Simulation summary

[DFT-r2SCAN] (210)-oriented tetragonal Cs₂PbGe surface in P4̄2c, no. 112 (remark: perhaps lowered by a distortion): surface formation energy = 0.21 J/m^2
[DFT-PBEsol] orthorhombic Ca₂Ir₂In in Immm, no. 71: theoretical density = 8.95 g/cm³, energy above the convex hull of competing phases = 47 meV atom⁻¹, D(EF) = 0.40 per eV per atom
[DFT-r2SCAN] tetragonal CuAuAl₂Te₄ in I4̄, no. 82: magnetic moment per atom = 0.00 μB/atom
[DFT-PBEsol] orthorhombic VSi₂ in Fddd, no. 70: shear modulus μ = 141 GPa, E = 337 GPa; vs experiment: VSi2 (P6222): shear modulus = 147.9 GPa (single crystal, Hill average of measured single-crystal elastic constants), Young's modulus = 331 GPa
[DFT-r2SCAN] cubic CdPd₁₅Pt₁₈Se₃₀ in P4̄3m, no. 215: volume per atom = 19.4 A^3/atom
[DFT-r2SCAN] cubic SnSe₂ in Fd3̄m, no. 227: bulk modulus B0 = 37 GPa
[DFT-r2SCAN] orthorhombic CaB₄ in Pnma, no. 62: formation energy per atom = -0.39 eV atom⁻¹
[DFT-r2SCAN] (210)-oriented orthorhombic RbAuO₂ surface in Pmmm, no. 47: surface formation energy = 0.27 J/m^2